Calculated properties

crystal & space group & case & method & remark & result & measured \\
\hline
Ga3AlTeSe3 & P3m1 & at 4 GPa & HSE06+D3 & - & CBM effective mass 0.39 m_0 & - \\
zinc blende HgS & - & - & vdW-DF3-opt1 & - & bulk modulus B$_{0}$ 58 GPa & HgS (phase not stated): bulk modulus = 68.6 GPa \\
Ni4Zn5 & I4/mmm & - & PET-OMat-S (machine-learned potential) & - & bulk modulus B$_{0}$ 131 GPa & - \\
Hf4ZrS8Te2 & C2/m & at 2 GPa & r2SCAN+D3(BJ) & - & maximum first-shell Te–neighbour separation r$_{max}$ 2.848 Å; volumetric change -6.988 % & - \\
FeNiCu$_{2}$ & I$\bar{4}$m2 & - & EAM (force field) & - & Hill shear modulus 51.57 GPa; aggregate Young's modulus Y (VRH) 136.9 GPa; elastic modulus C$_{11}$ 163.3 GPa; elastic modulus C$_{12}$ 113.4 GPa; elastic modulus C$_{13}$ 119.4 GPa; elastic modulus C$_{33}$ 161.2 GPa & - \\
triclinic BeAg2SiTe3S & P1 & - & PET-OMat-S (machine-learned potential) & - & E$_{f}$ -0.24 eV/atom & - \\
Nb$_{2}$SiC & P6$_{3}$/mmc & +2% biaxial strain in the (0001) plane & DFT-r2SCAN & - & lattice parameter a 3.292 Å; lattice constant c 12.09 Å; ρ$_{calc}$ 6.613 g cm⁻³; average distance from each atom to its closest neighbor 2.338 Å; d$_{min}$(Si–first shell) 2.651 Å; maximum first-shell Si–neighbour separation r$_{max}$ 2.651 Å & - \\
La$_{4}$FeCuCo$_{2}$Ge$_{8}$ & Cm & -3% biaxial strain in the (001) plane & PET-OMAD-S (machine-learned potential) & - & cell volume per atom 18.3 Å³ per atom & - \\
MgY2Ag & P4/mmm & - & PET-OMat-S (machine-learned potential) & without LO-TO splitting & highest phonon wavenumber at q = 0 (without LO–TO splitting) 220 cm⁻¹ & - \\
ScZrTaO$_{6}$ & P4$_{2}$nm & at 5 GPa & DD-RSH-CAM & - & computed band gap 5.93 eV & - \\
Ba$_{2}$IrO$_{4}$ & I4/mmm & -1% biaxial strain in the (001) plane & MN15-L & - & computed band gap 0.00 eV & Ba2IrO4 (I4/mmm): band gap = 0.11 eV (film, 295 K, optical absorption edge) \\
La4CoPdN4 & Cmmm & - & DFT-r2SCAN & - & magnetic moment per atom 0.17 Bohr magnetons per atom & - \\